| formula | symmetry | case | method | mean atomic volume [Å³ per atom] | measured |
|---|---|---|---|---|---|
| PbSnNCl | R3m, #160 | - | DFT-PBEsol | 21 | - |
| Li2TaNbO6 | R3, #146 | under biaxial strain of +0.75% in the (11-20) plane | PET-OMAD-S (machine-learned potential) | 11 | - |
| Au4Zn | R-3m | -2.4% biaxial strain in the (0001) plane | MACE-MPA-0 (machine-learned potential) | 17 | - |
| Na3AlP2 | C2/c, #15 | under biaxial strain of -1.5% in the (001) plane | DFT-r2SCAN | 22 | unstrained Na3AlP2 (Ibam): volume = 22.63 Å³/atom (diffraction) |
| LiScTa | P63/mmc | - | PET-OMat-S (machine-learned potential) | 19 | - |
| Pb5Se2Te3 | C2/m, #12 | under biaxial strain of +1% in the (001) plane | GFN1-xTB (tight binding) | 29 | - |
| Au3Cu3Sn2 | Amm2, #38 | - | PET-OMat-S (machine-learned potential) | 18 | - |
| AgCu3O2 | Cmce | - | PET-OMAD-S (machine-learned potential) | 14 | - |